DFT results

When ordered NiGe0.25Si0.75 [Pm] is calculated with PBEsol, the density of electronic states g(E) within roughly 0.2 eV on either side of the Fermi level is 0.274 states/eV per atom. When GeBiSbSe4 [R3m] is calculated with LDA, the electron effective mass m* is 0.15 m0. When AlPS4 (aluminum thiophosphate) [P222] is calculated with PBE+D3(BJ) (remark: without LO-TO splitting), the highest optical phonon frequency at Γ is 586 1/cm. We ran MACE-MPA-0 (machine-learned potential) on ScB4N5 [R3m] and found that its lowest zone-center optical phonon frequency (negative if imaginary) is 69.97 1/cm. Experimentally, CsCl (Pm-3m) has a volume of 35.04 Å³/atom (diffraction). We ran vdW-DF-C09 on alpha-cesium chloride [Pm-3m] and found that its volume per atom is 31.7 Å^3/atom. We ran SevenNet-l3i5 (machine-learned potential) on Al4HfZrC5 [R3m] (-3% equibiaxial strain in (0001)) and found that its ΔE vs. the undeformed cell is 30.14 meV/atom and its average in-plane stress (σxx + σyy)/2 (tensile > 0) is -13.94 GPa. When Sr2TiRuO6 [P4/mmm] is calculated with PBEsol, the density of electronic states g(E) within roughly 0.2 eV on either side of the Fermi level is 0.343 states/eV per atom. We ran MACE-MPA-0 (machine-learned potential) on NaAgHgO2 [I4mm] and found that its stiffness matrix element C44 is 13.99 GPa. In the lab, SiO2 (amorphous) shows an electron mass of 0.5 m_e (film, tunnelling effective mass, thermally grown thin oxide, Fowler-Nordheim tunnelling). We ran PBEsol on SiO2 [P6222] (+1.2% biaxial strain in the (0001) plane) and found that its electron effective mass m* is 0.52 m0. When LaBi2FeO6 [R3] (pressure: 5 GPa) is calculated with LAK, the calculated bandgap is 2.17 eV. When NaGdSSe [R3m] (+1.5% equibiaxial strain in (0001)) is calculated with MACE-MPA-0 (machine-learned potential), the ΔE vs. the undeformed cell is 3.241 meV/atom and the average in-plane stress (σxx + σyy)/2 (tensile > 0) is 1.358 GPa. When PbTe (Fm-3m) is measured, the band gap is 0.31 eV (direct). We ran PBE on rock-salt lead(II) telluride and found that its calculated bandgap is 0.71 eV. We ran revPBE on ZrFePd [Imma] and found that its net magnetic moment μ is 0.53 μB per atom. When VW3 [Cmmm] is calculated with PET-OMAD-S (machine-learned potential), the volume per atom is 15.1 Å^3/atom. We ran LDA on NiSi (nickel monosilicide) [Pmmn] (-1.5% [100] uniaxial strain) and found that its density of electronic states g(E) within roughly 0.2 eV on either side of the Fermi level is 0.260 states/eV per atom, its average band velocity magnitude at EF is 5.929 10⁵ m/s, its ΔE vs. the undeformed cell is 0.878 meV/atom and its stress along the uniaxial loading direction (positive for tension) is -1.435 GPa. When PdFe [R-3m] is calculated with MACE-MPA-0 (machine-learned potential), the Hill shear modulus is 64.11 GPa, the aggregate Young's modulus Y (VRH) is 170.1 GPa, the stiffness matrix element C11 is 271.0 GPa, the stiffness matrix element C12 is 120.7 GPa, the stiffness matrix element C13 is 91.55 GPa and the stiffness matrix element C33 is 323.3 GPa. We ran PBE on ScHfRu2 [P4/mmm] and found that its formation enthalpy is -0.70 eV atom⁻¹. We ran PBEsol on Sr4RhSbO8 [C2/m] (+0.75% [010] uniaxial strain) and found that its unit cell dimension a is 13.07 Å, its b-axis lattice constant is 4.032 Å, its unit cell dimension c is 7.899 Å, its mass density is 5.890 g cm⁻³, its average nearest-neighbor distance is 2.120 Å and its distance from antimony to the closest atom in its first coordination shell is 1.972 Å. When Ta2NbCN2 [Cm] (Cm-ordered, unlike-pair fraction 67%) is calculated with PET-OMat-S (machine-learned potential), the Hill shear modulus is 159.1 GPa, the aggregate Young's modulus Y (VRH) is 402.5 GPa, the maximum zone-centre phonon frequency ω_max of the modelled cell is 722.7 1/cm and the configurational energy (Pm ordering taken as zero) is 4.650 meV/atom. As measured, unstrained C (Fd-3m) has a volume of 5.67 Å³/atom (323 K, diffraction). We ran r2SCAN on C [Fd-3m] (+3% uniaxial strain along [001]) and found that its volume per atom is 5.8 Å^3/atom. We ran PET-OMat-S+D3(BJ) (machine-learned potential) on ordered YIn0.5Ga0.5O3 [P-6m2] (uniaxial ε_[1-100] = +2%, ε⊥ = 0) and found that its ΔE vs. the undeformed cell is 3.893 meV/atom and its stress along the uniaxial loading direction (positive for tension) is 4.508 GPa. When PdPBr [P212121] is calculated with PBE, the unit cell dimension a is 5.774 Å, the b-axis lattice constant is 6.728 Å, the unit cell dimension c is 6.749 Å, the mass density is 5.505 g cm⁻³, the average nearest-neighbor distance is 2.330 Å and the distance from palladium to the closest atom in its first coordination shell is 2.320 Å. We ran PBEsol on MgCd2CoO4 [Cm] and found that its formation enthalpy is -1.27 eV atom⁻¹. Experimentally, unstrained AlP (F-43m) has an electronic permittivity of 7.5 (300 K). Experimentally, unstrained AlP (zincblende, F-43m) has a refractive index of 3 (at 500 nm). When B3 aluminium phosphide (+1.5% [001] uniaxial strain) is calculated with LDA, the lowest zone-center optical phonon frequency (negative if imaginary) is 435.7 1/cm, the mean electronic dielectric constant ε∞ is 8.336, the n_avg (long-wavelength limit, mean over directions) is 2.887 and the ne − no is 0.019.